## Ca2SnO4 [Pbam], at 12 GPa
RS-DDH results
theoretical Eg: 5.75 eV
measured: Ca2SnO4 (Pbam) at ambient pressure: band gap = 5.05 eV

## InGaAl2P3Sb [Cm]
r2SCAN+D3(BJ)-ATM results
theoretical Eg: 1.15 eV

## PdCoO₂ delafossite, +1.2% shear deformation between [112̄0] and [11̄00]
DFT-HSE06 results
theoretical Eg: 0.00 eV
measured: unstrained PdCoO2 (R-3m): band gap = 0 eV (a metal, no gap)

## V5W4 [P-3m1]
DFT-HSE06 results
theoretical Eg: 0.00 eV

## NaCdAsO₄ [I4̄, No. 82]
r2SCAN0 results
theoretical Eg: 5.20 eV

## GaBP₂ [R3m, No. 160]
HSE03 results
theoretical Eg: 0.94 eV

## Cd4ZnSeTe4 [I-4m2], -1.5% biaxial strain in the (001) plane
DFT-HSE06 results
theoretical Eg: 1.45 eV

## Ge2Si [Imm2], -4.5% uniaxial strain along [001], other dimensions held
TM results
remark: doubtful: the cell isn't fully relaxed
theoretical Eg: 0.00 eV

## BeZn4S4Te [R3m]
vdW-DF3-opt2 results
theoretical Eg: 0.17 eV

## Ba2Sn3PbO6 [P1]
DFT-HSE06 results
theoretical Eg: 1.84 eV

## magnesium sesquicarbide [C2/m, No. 12], +1.5% biaxial strain parallel to (100)
HISS results
theoretical Eg: 2.29 eV

## CdSiN₂ [I4̄2d, No. 122], P = 5 GPa
HISS+SOC results
theoretical Eg: 3.93 eV

## AlGa₃P₂N₂ [I4/mmm, No. 139]
DFT-HSE06 results
theoretical Eg: 0.00 eV

## ordered Na₀.₅Li₁.₅Se [P4̄m2, No. 115]
HSEsol results
theoretical Eg: 3.80 eV

## MoAlSb [I4mm, No. 107]
DFT-HSE06 results
theoretical Eg: 0.00 eV

## Co₂TiSi₂ [I4/mmm, No. 139], in the Co₂HfSi₂ lattice
HISS+SOC results
theoretical Eg: 0.00 eV

## Ta₄WV [P4/mmm, No. 123]
DFT-PBEsol results
theoretical Eg: 0.00 eV

## CoIn [Pm3̄m, No. 221], in the RhIn lattice
DFT (LDA) results
theoretical Eg: 0.00 eV

## SrCaSn₂N₄ [P4mm, No. 99]
r2SCAN+D3(BJ)-ATM results
theoretical Eg: 1.07 eV

## NaAuBaTeSe [P2, No. 3], -2.4% uniaxial deformation along [010], cell otherwise fixed
DFT-HSE06 results
theoretical Eg: 2.72 eV

## AgGa4AlTe8 [P-42m]
HISS+SOC results
theoretical Eg: 1.10 eV

## alpha′-Ag₃In, +2.25% shear deformation between [001] and [110]
DFT-HSE06 results
theoretical Eg: 0.00 eV

## Si2N2O [Cmc21]
GLLB-SC results
theoretical Eg: 8.15 eV

## SrCu2Cd [R-3m]
DFT-HSE06 results
theoretical Eg: 0.00 eV